First-principles data

* CsOH·3H2O (P21/c): r²SCAN+rVV10 volume 10 Å³/atom [experimental value: volume 10.76 Å³/atom (diffraction)]
* YMgNi4 (F-43m): r2SCAN (remark: the magnetic order is undecided) largest atomic moment 0.16 μB, magnetisation 0.07 T, size of the spin polarisation at Fermi level 27 %, lead of parallel spins over the best other order 1 meV per magnetic atom
* BiGa2O3F3 (P31m, No. 157): r²SCAN+rVV10 volume 13 Å³/atom
* MgAuGa (P-62m, No. 189): r2SCAN bulk modulus 86 GPa
* Pt5Al (P-62m), (21-30) surface: r2SCAN surface energy 1.6 J/m2
* Zr3O3N2 (Cmcm, No. 63): G0W0 with the Bethe-Salpeter equation (from r²SCAN) (remark: estimated for the indirect exciton, with the direct one at 4.13 eV) calculated optical gap by G0W0 and the Bethe-Salpeter equation 3.95 eV
* Ta2VC3 (C2/m): r2SCAN bulk modulus 295 GPa
* In2O3 (P-3): r²SCAN+rVV10 calculated band gap 1.4 eV [experimental value: In2O3 (bixbyite, Ia-3): band gap 2.9 eV (direct)]
* K2PbZnO4 (P2/c): r2SCAN bulk modulus 93 GPa
* InTeI (P21/c), Zn on In's site: r²SCAN+rVV10, against HSE06's band edges defect's acceptor level, above the valence-band top 0.75 eV, defect's deepest level, from the nearer band edge 0.75 eV
* NaMg2Al2SbTe4 (C2): r²SCAN+rVV10 formation energy -0.7 eV/atom
* Rb2Sc6Se6S3(0001) slab (P-31m, No. 162): r2SCAN work function 2.4 eV
* SrCdHf2O6 (R-3, No. 148): HSE06 calculated least direct gap 5.17 eV
* In3GaSb4 (P-43m, No. 215): r²SCAN+rVV10 shear modulus 25 GPa, Young's modulus 63 GPa
* Ge2MoN4 (P63/mmc, No. 194): r2SCAN volume 11 Å³/atom
* Zn2Ni(BF4)2F6 (P-3): r²SCAN+rVV10 bulk modulus 28 GPa
* Sc5O4N2 (Cmcm, No. 63): r2SCAN formation energy -3.1 eV/atom
* PdO (Fm-3m, No. 225): r2SCAN calculated band gap 0.5 eV [experimental value: PdO (P42/mmc): optical gap 0.6 eV (298 K, diffuse reflectance)]
* CdIn4P4Se (R3m): HSE06 calculated band gap 1.2 eV
* Al3Si2As3 (Pmn21, No. 31), carriers: holes: HSE06 with spin-orbit coupling where it matters, averaged at 300 K, over all directions mean hole mass in HSE06 0.56 mₑ
* ScZrRu2(211) slab (Fm-3m, No. 225): r2SCAN surface energy 2.5 J/m2
* KAl3O5 (P212121, No. 19): r2SCAN formation energy -3.1 eV/atom
* Ag16PbBe8Ge7O32 (I-4): HSE06 formation energy -1.3 eV/atom
* CePt2O4 (I41/a, No. 88): r²SCAN+U volume 13 Å³/atom
* BaCaMg4N4 (P-3m1, No. 164): DD-r²SCANH with spin-orbit coupling calculated band gap 2.2 eV
* W2GaGeSi2(001) slab (Aem2, No. 39): r2SCAN surface energy 2.0 J/m2
* Na7Cu3HgP4 (P1, No. 1): DD-r²SCANH with spin-orbit coupling calculated band gap 1.2 eV
* Hf4Zr2Sn3N4 (P-6m2): r2SCAN bulk modulus 153 GPa
* Na4Cu6Cd2As4S13 (I-42m): HSE06 magnetic moment 0.0 μB/atom
* HfZr3Ti5 (P-6m2), (10-13) surface: r2SCAN (remark: on the ZrTi2 side of (10−13), next to Zr) barrier to splitting gaseous CH4 in r2SCAN 0.20 eV, transition-state energy for splitting CH4 in r2SCAN 0.20 eV
* Ca3Bi4Cr2O19 (R-3, No. 148): HSE06 calculated band gap 2.8 eV
* DyInS2 (R-3m): HSE06 (remark: 4f levels left out) calculated least direct gap 2.55 eV, calculated band gap with spin-orbit coupling 1.49 eV